Simulation summary

crystal & space group & system & measured & method & remark & result \\
\hline
niobium dioxide (NbO$_{2}$) & C2/m & uniaxially strained by -4.5% along [001] & unstrained NbO2 (I41/a): volume 11.72 Å³/atom (diffraction) & DFT-PBEsol & - & atomic volume 13.2 Å³/atom \\
Ge$_{2}$SiN$_{4}$ & I$\bar{4}$2d & -0.75% isotropic strain within the (100) plane & - & DFT (LDA) & - & strain energy per atom 1.114 meV/atom; direction-averaged in-plane stress σ$_{ip}$ (positive for tension) -2.285 GPa \\
SrTiO3 & P4mm & -0.8% biaxial strain in the (001) plane & - & rigid-ion Morse (force field) & doubtful & strain energy per atom 1.259 meV/atom; direction-averaged in-plane stress σ$_{ip}$ (positive for tension) -2.139 GPa \\
Si3C5 & P-43m & - & - & DFT (LDA) & - & m$_{h}$* (harmonic average over directions) 0.481 m0 \\